Simulation summary

Task: estimate the hybrid DFT (HSE06) result for La3Lu2Al3O12 in Ia-3d, #230.
Answer: calculated minimum direct band gap 5.07 eV, crystallographic density Dx 6.44 g/cm^3 and energy relative to the most stable decomposition products 21 meV/atom

Q: What does DFT (r2SCAN) give for Ir2SnSb2 in P63/mmc?
A: The E_f is -0.2 eV per atom.

Q: What does DFT (r2SCAN) give for Cs3ZnBr5 in I4/mcm, #140?
A: The E_f is -1.8 eV per atom.

Q: What does r2SCAN+U+rVV10 give for Ca2Ni5O12 in P-1, #2?
A: The magnetic moment is 0.0 μB/atom.

Task: estimate the r2SCAN+rVV10 result for Bi23MoAs8Te24 in Cm.
Answer: E_f -0.1 eV per atom

Task: estimate the DFT (r2SCAN) result for Hf10Tl2Ga3C6 in P-6m2, #187.
Answer: volume per atom 16 Å³ per atom

Q: What does hybrid DFT (HSE06) give for Ba8O7(O2) in P4/mbm?
A: The calculated band gap is 3.4 eV.

Task: estimate the DFT (r2SCAN) result for the NiAuPb3(001) surface in P21/m, #11 (slab: large).
Answer: energy of hydrogen adsorption with the regularized-restored SCAN (r²SCAN) functional 0.21 eV, *CO adsorption energy ΔE from r2SCAN -0.35 eV and E_ads(H) − E_ads(CO) (r²SCAN) 0.56 eV

Q: What does DFT (r2SCAN) give for Zr3V2Sn3N in P63/mcm, #193?
A: The magnetic moment is 0.0 μB/atom.

Q: What does r2SCAN+rVV10 give for Ca4P2I in R-3m, #166?
A: The volume per atom is 32 Å³ per atom.

Task: estimate the the study of adsorption in HSE06 (starting from r2SCAN's structures) result for the Ni4OF6(110) surface in P4/mbm, #127 (slab: large).
Answer: CO adsorption energy (HSE06) -0.65 eV

Task: estimate the DFT (r2SCAN) result for the La4Mg6IrSn6(211) surface in Im-3m, #229.
Answer: surface formation energy 1.0 J/m^2

Task: estimate the DFT (r2SCAN) result for PbMg24Zn7O32 in Pm-3m, #221.
Answer: E_f -2.6 eV per atom

Q: What does DFT (r2SCAN) give for Sc5Ti4N7 in R-3m?
A: The shear modulus is 122 GPa and the Young's modulus is 303 GPa.

Task: estimate the r2SCAN+rVV10 result for the (31-1) surface of Pb2Ta2O7 (lead pyrotantalate) in C2/c, #15.
Answer: surface formation energy 0.9 J/m^2

Q: What does DFT (r2SCAN) give for Ta19C20 in P4/m, #83?
A: The E_f is -0.6 eV per atom.

Task: estimate the DFT (r2SCAN) result for hexagonal diamond Si in P63/mmc (temperature: 1200, phases: crystal).
Answer: crystal volume V at T = 1200 K from ab initio MD 20.40 Å³ per atom

Q: What does r2SCAN+rVV10 give for Lu3Cu3Sb4 in I-43d, #220?
A: The crystallographic density Dx is 9.62 g/cm^3, the energy relative to the most stable decomposition products is 3 meV/atom and the energy of cohesion is 4.46 eV per atom.

Q: What does hybrid DFT (HSE06) give for AuRhS2 in R3m, #160?
A: The calculated minimum direct band gap is 1.49 eV and the calculated band gap with SOC is 1.14 eV.

Q: What does r2SCANh give for Cu16ZnGa15Se16S15I in P1 (no spin)?
A: The volume per atom is 20 Å³ per atom.

Task: estimate the DFT (r2SCAN) result for Zn3BeAl8O16 in I-42d, #122.
Answer: crystallographic density Dx 4.41 g/cm^3, energy relative to the most stable decomposition products 23 meV/atom and energy of cohesion 5.89 eV per atom

Task: estimate the DFT (r2SCAN) result for the (011) surface of Mn4GeP in Pnma.
Answer: work function φ 3.9 eV

Q: What does DFT-PBEsol give for Ti3Au4N2 in P-3m1, #164?
A: The volume per atom is 14 Å³ per atom.

Task: estimate the DFT (r2SCAN) result for the (151) surface of WGa2 in Cmcm.
Answer: work function φ 4.6 eV

Q: What does DFT (r2SCAN) give for V2C in P-31m?
A: The crystallographic density Dx is 5.84 g/cm^3, the energy relative to the most stable decomposition products is 14 meV/atom, the energy of cohesion is 6.21 eV per atom and the N(EF) is 0.43 per eV per atom.
Experimentally, V2C (phase not stated) has a density of 5.75 g/cm³ (X-ray).

Task: estimate the DFT (r2SCAN) result for LiThCu4 in P63mc.
Answer: volume per atom 16 Å³ per atom

Q: What does hybrid DFT (HSE06) give for FeZr4Ru3Te4 in I-42m, #121?
A: The calculated band gap is 1.8 eV.

Task: estimate the DFT (r2SCAN) result for V3Mo3Te2Se10 in P31m, #157 (remark: the magnetic order is undecided).
Answer: magnetic moment 0.2 μB/atom

Task: estimate the DFT (r2SCAN) result for a hydrogen interstitial defect in MgHfN2 in I41/amd, #141.
Answer: change in the cell's net magnetic moment due to a single hydrogen interstitial 0.00 μB

Task: estimate the hybrid DFT (HSE06) result for CaSiN2 in P212121.
Answer: calculated minimum direct band gap 4.64 eV
In experiments on CaSiN2 (Pbca), the optical gap is 4.5 eV (at an unstated temperature, by diffuse reflectance).

Q: What does r2SCAN+rVV10 give for CsZn4Al5Te12 in P1, #1?
A: The incompressibility is 32 GPa.

Task: estimate the r2SCAN+rVV10 result for Cd5I8 in P2/m, #10.
Answer: incompressibility 13 GPa